First-principles data

Formula & Symmetry & Functional & Average volume per atom [A^3/atom] & lab value \\
\hline
C7H6N6O2 & P-1 & r2SCAN+rVV10 & 10 & volume = 10.58 Å³/atom (295 K, diffraction) \\
ScAsTe & P4/nmm & r²SCAN & 22 & - \\
half-Heusler BiPdLu & F-43m & r²SCAN & 24 & - \\
FrAgF5 & Immm & r²SCAN & 19 & - \\
GaCo2LaC & Cmcm & r²SCAN & 15 & - \\
Cs2UBr6 & Fm-3m & r2SCAN+U & 39 & - \\
PaI5Br & Imm2 & r2SCAN+rVV10 & 48 & - \\
PrNiGe & Pnma & r²SCAN & 19 & - \\
Ca2Sr2Ba & P4/mbm & r²SCAN & 54 & - \\
Ra2FeNpO6 & I4/mmm & r2SCAN+U & 15 & - \\
Al2CeLaO6 & P4/mmm & r2SCAN+U & 11 & - \\
SrCaMgCl6 & P-31c & r2SCAN+rVV10 & 27 & - \\
Mg4Pd & I41/a & r²SCAN & 21 & - \\
YbMg2 & P63/mmc & r²SCAN & 27 & volume = 28.33 Å³/atom (diffraction) \\
Mg2Hf3Zr2 & Cmmm & r²SCAN & 23 & - \\
C14H18Cl2N2O2Pd & P21/c & r2SCAN+rVV10 & 10 & - \\
In2CrPuO8 & Cmmm & r²SCAN & 12 & - \\
Sr3ZnSn3 & C2/m & r²SCAN & 31 & - \\
ZnNa6Cl8 & Fm-3m & r²SCAN & 23 & - \\
α-lithium ditellurite & - & r2SCAN+rVV10 & 14 & volume = 13.79 Å³/atom (diffraction) \\
Nb3Bi2Se6 & P63/mcm & r2SCAN+rVV10 & 25 & - \\
InLa2 & Pnma & r²SCAN & 33 & - \\
YAgGa2 & Pnma & r²SCAN & 19 & - \\
BiAuAg14 & Amm2 & r²SCAN & 18 & - \\